DFT results

## ZrVI6 [P-31m], at 8 GPa
mBJ results
remark: not the ground state
largest spin moment on one atom: 2.097 μB

## vanadium ditelluride (VTe2) [#187], +2% biaxial strain in the (0001) plane, other dimensions held
SOGGA results
largest spin moment on one atom: 0.985 μB

## Li2 Ni1 O2 [#164]
PBE0-1/3 results
largest spin moment on one atom: 1.763 μB

## LiMnO2 [P2/c]
r2SCANh results
largest spin moment on one atom: 3.408 μB
experiment: LiMnO2 (Pmmn): ordered moment = 3.69 μB (for Mn, at 11 K, by neutron diffraction, on a powder)